First-principles data

- AlIn2Sc3N6 [No. 156], (0001) plane strained biaxially by -0.75%: DFT (PBEsol) strain normal to the (0001) plane 0.357 %
- Ti3GeS4O [No. 187]: CHGNet 0.3.0 (machine-learned potential) lowest optical phonon at the zone centre (negative if imaginary) -37.92 cm⁻¹
- Ti4V3MoN4 [Pmm2], +1.5% biaxial strain in the (010) plane: PET-MAD-S 1.6 (machine-learned potential) energy relative to the unstrained cell 7.546 meV/atom, mean in-plane stress, positive in tension 6.545 GPa
- CuInO [No. 67], at 10 GPa: DFT (PBEsol) longest distance from O to its first shell of neighbours 1.841 Å, change in volume -18.67 %
- VWO4 [No. 65], under uniaxial strain of -0.5% in the [010] direction: DFT (PBE) volume 10.8 Å³/atom
- Ru2CaSrO6 [No. 121], under uniaxial strain of -1% in the [100] direction: r2SCAN meta-GGA density of states within about 0.2 eV of the Fermi level 0.830 states/eV per atom, energy relative to the unstrained cell 0.667 meV/atom, uniaxial stress, positive in tension -1.441 GPa
- ZrHfAl4C5 [No. 160]: PET-OMat-S (machine-learned potential) (remark: without LO-TO splitting) top optical phonon 777 cm-1
- ZnBeSeTe [No. 156], +3% biaxial (0001) strain at constant perpendicular cell length: GLLB-SC theoretical smallest direct gap 2.414 eV
- h-Al2Ti: PET-OMAD-S (machine-learned potential) volume 15.6 Å³/atom; vs expt.: volume 16.09 Å³/atom (diffraction)
- AgNaCl2 [No. 123], (110) plane strained biaxially by +2.4%: GW (G0W0 from PBE) theoretical smallest direct gap 5.253 eV
- YAlO3 [R32]: optB88-vdW mean electron mass 0.48 m_e
- Zn5S4Se [No. 160], +1% strain along [1-100], no Poisson relaxation: Stillinger-Weber (force field) energy relative to the unstrained cell 0.735 meV/atom, uniaxial stress, positive in tension 1.172 GPa
- VNbO4 [Pc], +1.6% biaxial strain in the (001) plane: DFT (PBEsol) volume 11.0 Å³/atom
- rutile TiO2 [P42/mnm], +1.5% biaxial strain in the (001) plane: GFN1-xTB (tight binding) lowest optical phonon at the zone centre (negative if imaginary) -171.7 cm⁻¹
- CuNi2Co [No. 99], (001) plane strained biaxially by -1%: EAM (force field) volume 11.1 Å³/atom
- Zn3STe2 [No. 8], (010) plane strained biaxially by -3%: DFT (PBE) lattice constant a 7.035 Å, lattice constant b 12.86 Å, lattice constant c 7.035 Å, density 5.345 g/cm³, mean distance to the nearest neighbour 2.453 Å, shortest distance from Te to its first shell of neighbours 2.556 Å
- Hf3SiO8 [No. 71]: r2SCAN meta-GGA lattice constant a 6.175 Å, lattice constant b 6.563 Å, lattice constant c 6.627 Å, density 8.551 g/cm³, mean distance to the nearest neighbour 1.908 Å, shortest distance from Si to its first shell of neighbours 1.804 Å
- Li4Cd2SnGeS8 [Pm], at 0.5 GPa: HSE06 hybrid DFT theoretical smallest direct gap 3.297 eV
- spinel Ni3O4, (001) plane strained biaxially by +1%: r2SCAN meta-GGA volume 9.3 Å³/atom
- AlN [F-43m]: PBE+D3(BJ) (remark: without LO-TO splitting) top optical phonon 655 cm-1; vs expt.: AlN (F-43m): highest zone-centre phonon 646 cm⁻¹ (film, infrared spectroscopic ellipsometry)
- Li4TiCO6 [C2], -3% biaxial strain in the (001) plane: MACE-MPA-0 (machine-learned potential) energy relative to the unstrained cell 7.524 meV/atom, mean in-plane stress, positive in tension -3.938 GPa
- Al3In3P4As2 [No. 8], (010) plane strained biaxially by +0.8%: DFT (PBEsol) longest distance from P to its first shell of neighbours 2.584 Å, strain normal to the (010) plane -0.564 %
- Ge3Si [P3m1], -4.5% biaxial strain in the (0001) plane: Tersoff (force field) volume 20.5 Å³/atom
- VHf3CN3 [No. 38]: WC density of states within about 0.2 eV of the Fermi level 0.378 states/eV per atom, spin polarisation near the Fermi level 10.64 %, largest spin moment on one atom 0.740 μB